crystal	symmetry	case	theory	remark	result	experiment
Ta2Te3	-	Se substituting for Te (site 1 of 3) in a sheet, 1 in 18	r2SCAN+SOC	doubtful: it includes the strain energy of another functional's geometry	substitution energy -0.70 eV	-
Pd5AuIn4	P4/mmm, no. 123	Li substituting for Au, 1 of 4 replaced	r2SCAN	-	substitution energy -0.70 eV	-
Ga2NP	Cm, no. 8	neutral Ga antisite on the P site (site 2 of 2), 32-atom supercell	r2SCAN	-	mean outward shift of the defect site's first shell of neighbours 0.028 Å; largest shift of a host atom 0.409 Å	-
Mo3Rh	Pm-3n	-	MS2	-	density of states within about 0.4 eV of the Fermi level 1.167 states/eV per atom	-
Hf2Ta2CN3	P-3m1	(11-20) surface, 7.7 Å film	r2SCAN	-	mean distance to the nearest neighbour 2.124 Å; distance between the film's outermost nuclei 6.141 Å; shortest distance between two atoms 2.010 Å	-
Si4C	I41/amd, no. 141	(110) surface plane, film thickness 9.9 Å	LDA	-	density of states within about 0.2 eV of the Fermi level 0.215 states/eV per atom	-
ZrNi2Si2	I4/mmm, no. 139	Zn substituting for Si, 1 of 10 replaced	vdW-DF	-	density of states within about 0.4 eV of the Fermi level 0.642 states/eV per atom	-
Nb5GaSn2	C2/c, no. 15	(010) surface plane, film thickness 10.6 Å	PBEsol	-	density of states within about 0.2 eV of the Fermi level 0.849 states/eV per atom	-
LiSc2NbN4	Fmm2, no. 42	Y substituting for Sc, 1 of 8 replaced	r2SCAN	-	lattice constant a 6.273 Å; lattice constant b 9.110 Å; lattice constant c 6.279 Å; mean distance from the doped site to its 6 nearest neighbours 2.318 Å; change in volume per atom 2.610 %	-
V4Fe5Al	P4/mmm, no. 123	(110) surface plane, film thickness 4.0 Å	r2SCAN+rVV10	doubtful	density of states within about 0.2 eV of the Fermi level 0.650 states/eV per atom; spin polarisation near the Fermi level -15.48 %; largest spin moment on one atom 2.644 μB	-
CaMn3V4O12	Im-3	Fe substituting for V, 1 in 8	r2SCAN	-	substitution energy 3.08 eV	-
Mg2HfPd9	P4/mmm	In substituting for Mg, 1 in 4	optB86b-vdW	-	density of states within about 0.4 eV of the Fermi level 0.755 states/eV per atom	-
SiP2	-	Se substituting for P (site 2 of 4) in a sheet, 1 of 32 replaced	HSE06	-	theoretical widest gap near the Fermi level 1.957 eV; theoretical gap between filled and empty levels 0.000 eV	-
Ca3Ni2Ga3	C2/m, no. 12	-	PBEsol	-	bulk modulus 51 GPa	-
MgZnTi2O6	R3	-	PBEsol	-	theoretical band gap 3.27 eV	-
ordered PtSe1.8Te0.2	P3m1, no. 156	-	GFN1-xTB (tight binding)	-	density of states within about 0.4 eV of the Fermi level 0.321 states/eV per atom	-
rhombohedral LaFeO3	-	-	PBEsol+DMFT	-	theoretical band gap 2.88 eV	-
MgOsO4	Cmmm, no. 65	(010) surface plane, film thickness 13.0 Å	MS-B86bl	-	work function 5.78 eV	-
YAlN2	Pna21	(100) surface, 11.9 Å film	r2SCAN+D3(BJ)	doubtful: it includes the strain energy of another functional's geometry	surface energy 1.72 J/m²	-
Hf6FeIn2	P-62m, no. 189	Pb substituting for In, 1 of 6 replaced	r2SCAN	-	lattice constant a 7.994 Å; lattice constant c 3.369 Å; mean distance from the doped site to its 11 nearest neighbours 3.126 Å; change in volume per atom 0.342 %	-
Ti2Ni9Sb	P4/mmm, no. 123	neutral interstitial B atom, 48-atom supercell	PBEsol	-	density of states within about 0.4 eV of the Fermi level 0.493 states/eV per atom	-
arsenopyrite-type FeAsSe	-	(001) surface plane, film thickness 10.8 Å	HISS	-	theoretical smallest direct gap 1.829 eV	bulk FeAsSe (P21/c): band gap = 0.6 eV (Arrhenius slope of resistivity)
Zr7TaC4N4	Pm	Hf substituting for Zr (site 3 of 7), 1 in 21	r2SCAN	-	lattice constant a 7.794 Å; lattice constant b 3.212 Å; lattice constant c 7.862 Å; mean distance from the doped site to its 6 nearest neighbours 2.294 Å; change in volume per atom -0.140 %	-
MnFe8Pt3	Cmmm, no. 65	neutral vacancy on the Pt sublattice (next to 10 Fe and 2 Mn), 24-atom supercell	PBEsol	not the ground state	density of states within about 0.4 eV of the Fermi level 1.298 states/eV per atom; spin polarisation near the Fermi level -26.31 %; net spin moment of the cell 49.97 μB; largest spin moment on one atom 3.148 μB	-